Calculated properties

compound & symmetry & method & volume [Å³/atom] & experiment \\
\hline
VFe₄B₈ & Immm, No. 71 & r2SCAN & 7.8 & - \\
LuThRu & Pnma, No. 62 & r2SCAN & 24.6 & - \\
MoCrB4 & P-6m2 & r2SCAN & 8.8 & - \\
MgNiP & Pnma, No. 62 & PBE & 13.8 & - \\
Cd₂ZnAsI₃ & Amm2, No. 38 & r2SCAN & 35.0 & - \\
thallium tetrathiophosphate & P4̄2₁c, No. 114 & r2SCAN+rVV10 & 26.8 & Tl3PS4 (Pnma): volume 26.53 Å³/atom (diffraction) \\
Li4Ga3H12(BH4) & Pmm2 & r2SCAN & 10.6 & - \\
MoPo₂ & P6₃/mmc, No. 194 & r2SCAN+D4 & 28.1 & - \\
Li₂MgO₂ & P2₁/c, No. 14 & r2SCAN & 9.3 & - \\
Mn₃CoNi₂As₃ & Imm2, No. 44 & r2SCAN & 14.5 & - \\
La₂CrH₆ & Fm3̄m, No. 225 & r2SCAN & 11.3 & - \\
CsRbPa₂Se₆ & Fm3̄m, No. 225 & r2SCAN & 33.4 & - \\